monoclinic LaTaO₄ (lanthanum orthotantalate) (C2/m) by HSEsol => calculated E_gap 5.1 eV
(101̄0)-oriented lonsdaleite elemental silicon surface, 10.0 Å layer with hydrogen surface passivation by HSEsol => calculated E_gap 1.4 eV [measured: bulk Si (4-layer polytype, P63/mmc): band gap = 1.2 eV (optical transmission)]
monoclinic Sb₂Se₂Te (Cm) by GW (G0W0 from PBE) (remark: doubtful: the step to a band edge, which was taken from another method's bands, may not hold here) => calculated E_gap 0.3 eV
InGaAl2N4 (P3m1), (11-20) surface, 4.8 Å film by HSE06@PBE => calculated E_gap 2.2 eV
(1 0 0)-oriented monoclinic Mg₃Zn₂O₅ surface (C2/m), 17.5-Å-thick slab by PBE => calculated E_gap 0.4 eV
rhombohedral WSTe (R3m), isolated sheet, 1 monolayer by LDA (VWN) => calculated E_gap 1.3 eV
In2GaSb3Te9, sheet by PBE (remark: doubtful: the gap is so narrow that the bands may be crossed or inverted) => calculated E_gap 0.1 eV
Ti2CN (Pmmn), (010) surface, 4.2 Å film by PBE => calculated E_gap 0.0 eV
(1 0 0)-oriented monoclinic AlGaO₃ surface (C2/m), 20.9-Å-thick slab by HSE06@PBE => calculated E_gap 4.3 eV [measured: AlGaO3 (alloy, R-3c): band gap = 6.45 eV (film, XPS energy-loss onset)]
orthorhombic InGa₄As₅ (Imm2) by HSEsol (remark: doubtful: the result may owe much to the strain of another method's geometry) => calculated E_gap 0.6 eV [measured: Ga0.8In0.2As (alloy, F-43m): band gap = 1.13 eV (film, 300 K, direct, epitaxial single crystal on (100) GaAs, n = 1e17 to 1e18 cm-3, electroreflectance)]
sylvite (muriate of potash), (1 1 0) surface plane, 6.8-Å-thick slab by PBE+D3(BJ)-ATM => calculated E_gap 4.1 eV [measured: bulk KCl (Fm-3m): band gap = 8.7 eV]
orthorhombic barium lead oxide by HSE06@PBE => calculated E_gap 0.5 eV
rhombohedral CdZnSe₂ (R3m) by AM05 => calculated E_gap 0.9 eV [measured: CdZnSe2 (alloy, F-43m): band gap = 2.1 eV (experimental value quoted from Adachi's 2009 compilation)]
Mg2AuCd (Fm-3m), (110) surface, 9.4 Å film by WC => calculated E_gap 0.0 eV
rhombohedral YAlO₃ (yttrium monoaluminate) (R3̄c) by HSEsol => calculated E_gap 6.7 eV
EuO (Fm-3m), (110) surface, 8.8 Å film by r2SCAN => calculated E_gap 0.0 eV [measured: bulk EuO (rocksalt, Fm-3m): band gap = 1.1 eV]